Simulation summary

With DFT-PBEsol, we obtain for PtW8 [#139] (at 8 GPa) a volume per atom of 15.3 A^3/atom. With hybrid DFT (HSE06), we obtain for Ir10NbZr [#12] a volume per atom of 14.7 A^3/atom. Calculations on CoNiCl6 [P-31m] (+3% uniaxial strain along [0001]) with rev-vdW-DF2 yield a volume per atom of 21.6 A^3/atom. Calculations on LaP4ScY2 [#74] (-2.25% equibiaxial strain in (001)) with PET-OMAD-S (machine-learned potential) yield a volume per atom of 21.8 A^3/atom. With PET-OMat-S (machine-learned potential), we obtain for B2Co3V [#191] a volume per atom of 9.6 A^3/atom. Calculations on scheelite O4ScV ([110] axis strained uniaxially by -1.6%) with DFT-PBEsol yield a volume per atom of 10.3 A^3/atom. Experimentally, unstrained O4ScV (I41/amd) has a volume of 11.79 Å³/atom (296 K, diffraction). Calculations on Zr5SSe9 [P3m1] (-1% biaxial strain in the (0001) plane) with r²SCAN+D3(BJ) yield a volume per atom of 24.9 A^3/atom. With DFT-PBEsol, we obtain for Sc3Zn4 [I4/mmm] a volume per atom of 17.5 A^3/atom.